Computed values

Formula  Symmetry  Case  expt.  Theory  Remark  Result
Ti2CrN3  C2/m  -  -  vdW-DF-cx  -  density of states within about 0.4 eV of the Fermi level 0.451 states/eV per atom; spin polarisation near the Fermi level -8.80 %; largest spin moment on one atom 1.619 μB
B$_2$PN  P$\bar{4}$m2, #115  -2.4% biaxial strain in (001), no Poisson relaxation  -  PBE+D3  -  electron effective mass 0.26 m_e
Fe$_3$InO$_6$  R3, #146  (0001) in-plane biaxial strain of +2%  -  DFT-PBEsol  -  lattice constant a 5.238 Å; lattice constant c 13.55 Å; density 5.854 g/cm³; mean distance to the nearest neighbour 1.967 Å; shortest distance from O to its first shell of neighbours 1.944 Å; longest distance from O to its first shell of neighbours 2.277 Å
A15 Nb$_3$Sb  -  -  volume = 18.19 Å³/atom (diffraction)  DFT-PBE  -  volume 18.4 Å³/atom
InGa4P2Sb3  R3m  +0.75% biaxial strain in the (0001) plane  -  DFT-PBEsol  -  lattice constant a 4.229 Å; lattice constant c 51.24 Å; density 5.154 g/cm³; mean distance to the nearest neighbour 2.498 Å; shortest distance from In to its first shell of neighbours 2.574 Å; longest distance from In to its first shell of neighbours 2.822 Å
AlGa$_5$N$_6$  Cm, #8  -1.2% strain applied along the [010] axis  -  DFT-PBE  -  longest distance from N to its first shell of neighbours 1.988 Å; mean transverse strain 0.276 %
VTa$_3$O$_{10}$  Pm, #6  (100) in-plane biaxial strain of -0.75%  -  DFT-PBEsol  doubtful  shortest distance from Ta to its first shell of neighbours 1.833 Å
HgPb2TeO6  Fm-3m  -  -  DFT-PBE  doubtful: the gap is so narrow that the bands may be inverted  hole mass (harmonic mean over directions) 0.534 m_e